Calculated properties

PW91 run on rhombohedral GeSe (space group R3m), +2% biaxial strain in the (0001) plane finished: theoretical minimum direct energy gap = 0.265 eV; vs measured: unstrained GeSe (orthorhombic layered, Pnma): smallest direct gap 1.21 eV (300 K, photoreflectance)
optB88-vdW run on GeS₃Se₃Sn₂ (space group Cm), fixed ZrSn₂S₃Se₃ cell (remark: doubtful) finished: me* = 0.12 m0
DFT-LDA run on FPbSbSn (space group Amm2) (remark: doubtful) finished: lowest zone-center optical phonon frequency (negative if imaginary) = -126.4 cm-1
r²SCAN run on Al₇NiPt₂Ru₄ (space group P4mm), ε = +2.4% along [110], all other strain components zero finished: mean nearest-neighbour distance = 2.551 Å, d_min(Ru–first shell) = 2.521 Å, maximum distance from Ru to its first-shell neighbors = 3.057 Å
PW91 run on Cd₃Se₄Zn (space group P3m1), +3% strain applied along the [11-20] axis finished: me* = 0.07 m0
GW (G0W0 from PBE) run on AlNbO₄ (space group P-4m2) finished: theoretical minimum direct energy gap = 3.573 eV
GGA-PBEsol run on SrHf3O6 (space group R32) finished: formation energy per atom = -3.1 eV per atom
GGA-PBE run on NiPd (space group P-6m2), magnetic moments reversed on every other (0001) plane finished: net magnetization = 0.0 μ_B/atom
rev-vdW-DF2 run on GaTe, freestanding sheet, biaxially strained in plane by +1.5% finished: E_vac − E_CBM = 4.0 eV
GGA-PBEsol run on Sr2TiRuO6 (space group I4/m), +1.6% biaxial strain in the (001) plane (remark: doubtful) finished: ε⊥ (normal to the (001) plane) = -0.914 %
HSE06@PBE run on GaInSe₂, freestanding sheet finished: theoretical electronic band gap = 2.2 eV
GGA-PBEsol run on GaIn₃SSe₃, freestanding sheet, biaxially strained in plane by +0.75% finished: energy relative to the unstrained structure = 0.779 meV atom⁻¹, average in-plane stress σ2D (+ tensile, − compressive) = 0.555 N/m
mBJ run on AlAsIn₂P₂ (space group Imm2), fixed In₂GaP₂As cell finished: reciprocal of the direction-averaged inverse hole effective mass = 0.299 m0
PET-MAD-S 1.6 (machine-learned potential) run on AlAs₅Ga₂In₂ (space group R3m) finished: cell volume per atom = 25 Å³/atom
SevenNet-l3i5 (machine-learned potential) run on C₆Si₅Sn (space group Cm), +0.75% strain applied along the [001] axis finished: energy relative to the unstrained structure = 0.792 meV atom⁻¹, uniaxial tensile stress (negative in compression) = 2.966 GPa
rev-vdW-DF2 run on Al2B2N3As (space group Pmm2), on the lattice of Al2B2N3P finished: me* = 0.32 m0